formula  symmetry  case  functional  remark  conduction band minimum below the vacuum level [eV]  expt.
thortveitite-type In2Si2O7 (110) surface  -  slab thickness = 5.1 Å  LDA  -  5.4  -
GaAlAsSb (11-20) surface  No. 160  slab thickness = 8.4 Å  PBEsol  -  4.1  -
In3GaAlSb5  R3m  (11-20) surface, 4.5 Å film  r2SCAN  -  3.7  -
BeZnO2 (11-20) surface  No. 156  slab thickness = 8.9 Å  PW91  -  3.4  -
SnSi5 (010) surface  No. 44  11.9 Å slab, dangling bonds saturated with H  PBEsol  -  3.8  -
Sb2Te3  No. 166  2D sheet, layer count 3  PBEsol+D3  -  4.2  -
PbS  -  2D sheet  LAK  -  2.8  -
w-BN (10-10) surface  No. 186  slab thickness = 8.8 Å  r2SCAN  -  2.2  BN (cubic, F-43m): electron affinity = -0.3 eV
PbSnO2  R3m  (11-20) surface, 7.6 Å film  LDA  -  3.6  -
In2AlNP2  P3m1  (11-20) surface, 7.7 Å film  PBEsol  -  4.5  -
Ga2Al3As4Sb (11-20) surface  No. 160  slab thickness = 6.2 Å  optB88-vdW  -  4.9  -
ilmenite-type MgSnO3 (0001) surface  -  slab thickness = 14.3 Å  BLYP+D3(BJ)  -  3.0  -
alpha-SnO  No. 129  2D sheet, layer count 5  LDA  -  4.3  SnO (P4/nmm): electron affinity = 3.8 eV (printed film about 4 nm thick, UPS)
BiSbTe3  No. 160  2D sheet, layer count 2  r2SCAN+D4  doubtful  4.3  -
SnGeO4  -  (100)-oriented film, ~10 Å thick ({110} of the parent tetragonal lattice)  revTPSS  -  7.0  -
zinc-blende InP (110) surface  -  slab thickness = 10.5 Å  LDA  -  4.5  electron affinity = 4.4 eV ((110) face, derived from the photoelectric threshold)
BiP  R3m  (11-20) surface, 12.2 Å film  SCAN  -  4.4  -
Sb2Se2Te  No. 166  2D sheet, layer count 3  PBE+D4  -  4.7  -
ZnSn3O4  -  2D sheet  PBEsol  doubtful  2.8  -
rock-salt BaSe (110) surface  No. 225  slab thickness = 13.9 Å  PBE  -  2.2  BaSe (cubic, Fm-3m): electron affinity = 0.95 eV (298 K)
CdI2-type HfS2  -  2D sheet, 1L  PBE  -  5.1  -
Sr2TiSnO6 (100) surface  No. 87  slab thickness = 8.5 Å  PBE  -  3.7  -
SnGe4SeTe4 (11-20) surface  No. 160  slab thickness = 4.2 Å  PBE  -  3.9  -
SnSSe  No. 156  2D sheet, layer count 2  r2SCAN  -  5.2  -
CaPbB4C4 (100) surface  No. 97  slab thickness = 5.4 Å  PBE  -  3.9  -
anti-Ruddlesden-Popper Sr4Sb2O (100) surface  No. 139  slab thickness = 9.9 Å  HSE06@PBE  -  2.3  -
Pb2SSe (110) surface  No. 99  slab thickness = 15.3 Å  PBEsol  -  3.8  -
PbSnSSe  R3m  (11-20) surface, 8.5 Å film  LDA  -  3.9  -
InGaS2  No. 164  2D sheet, 1L  PBE+D3  doubtful  4.7  -
Ga4AlSb5 (100) surface  No. 44  slab thickness = 4.4 Å  PBE  -  3.9  -
Al4TeSeSO  -  sheet  r2SCAN  doubtful  4.1  -
Cd3Zn2S3Se2 (11-20) surface  No. 160  slab thickness = 6.1 Å  SCAN  -  3.8  -